First-principles data

LiOH [P4/nmm] | r2SCAN meta-GGA | computed band gap: 4.85 eV
cubic Y2O3, single point on the r2SCAN geometry | G0W0 from r²SCAN | computed band gap: 6.21 eV [measured: band gap 5.6 eV (approximate)]
Ga2Sn2S5 [Pna21] | r2SCAN meta-GGA | computed band gap: 1.97 eV [measured: Ga2Sn2S5 (orthorhombic): band gap 2.14 eV]
Hg7InS6Cl5 [P-1], on the r2SCAN+rVV10 structure | r²SCAN0 | computed band gap: 3.39 eV [measured: Hg7InS6Cl5 (triclinic): band gap 2.54 eV]
Bi2Ge3O9 [P63/m] | r²SCAN+rVV10, corrected for spin-orbit coupling | computed band gap: 3.50 eV
Cu2ZnGeSe4 [I-4] | optB86b-vdW | computed band gap: 0.00 eV [measured: band gap 1.38 eV (powder, diffuse reflectance)]
Na2ZnSn2S6 [Fdd2], on the r2SCAN+rVV10 structure | B3LYP | computed band gap: 3.10 eV [measured: band gap 2.71 eV (orthorhombic)]
Li3N [P6/mmm] | r²SCANh | computed band gap: 2.08 eV [measured: band gap 2.2 eV (300 K)]
thio-LISICON Li4GeS4, single point on the r2SCAN geometry | evGW0 | computed band gap: 4.81 eV [measured: band gap 4.13 eV (orthorhombic)]
InAlP2 [I-42d], single point on the r2SCAN geometry | PBE0 | computed band gap: 3.01 eV [measured: Al0.5In0.5P (alloy, F-43m): smallest direct gap 2.61 eV (film, 6e+17 carriers per cm³, p-type cladding layer in laser structure, photoreflectance)]
Cs2AgBiCl6 double perovskite [Fm-3m] | LAK | computed band gap: 2.58 eV [measured: band gap 2.77 eV (elpasolite (double perovskite), powder, indirect)]
NH6AsO4 [I-42d] | r²SCAN0 | computed band gap: 7.56 eV
pyrite-type NiS2, single point on the r2SCAN geometry | PBE0 | computed band gap: 2.99 eV [measured: band gap 0.3 eV (vaesite, 300 K, approximate value)]
spinel Tm2CdS4 | r²SCANh (remark: 4f levels left out) | computed band gap: 2.20 eV [measured: band gap 2.4 eV (spinel)]
LiEuPSe4 [Ama2] | r²SCAN0 | computed band gap: 2.78 eV [measured: optical gap 2.0 eV (at an unstated temperature)]
ZnSc2S4 [Fd-3m], single point on the r2SCAN geometry | QSGW | computed band gap: 2.48 eV [measured: band gap 2.1 eV (powder, 300 K, optical)]
BaZnOS [Cmcm], single point on the r2SCAN geometry | QSGW | computed band gap: 4.86 eV [measured: band gap 3.9 eV (powder, diffuse reflectance)]
Re4Si7 [Cm] | MS2 | computed band gap: 0.00 eV [measured: ReSi1.75 (alloy, triclinic, P1): band gap 0.15 eV (298 K, indirect, optical measurements)]
B1 GdAs | BEEF-vdW | computed band gap: 0.00 eV
yellow-phase CsSnI3 [Pnma], on the r2SCAN+rVV10 structure | evGW0 | computed band gap: 3.53 eV
CsSmGeSe4 [P212121] | B3LYP (remark: 4f levels left out) | computed band gap: 2.93 eV [measured: band gap 2.2 eV]
Ba2YGaTe5 [Cmc21] | vdW-DF2 | computed band gap: 0.28 eV [measured: band gap 1.08 eV (powder, diffuse reflectance)]
CsCuS6 [P-1] | rVV10 | computed band gap: 0.70 eV [measured: band gap 2.2 eV]
LaCuOSe [P4/nmm], single point on the r2SCAN geometry | r²SCAN0 | computed band gap: 3.68 eV [measured: band gap 2.8 eV (powder, diffuse reflectance absorption edge)]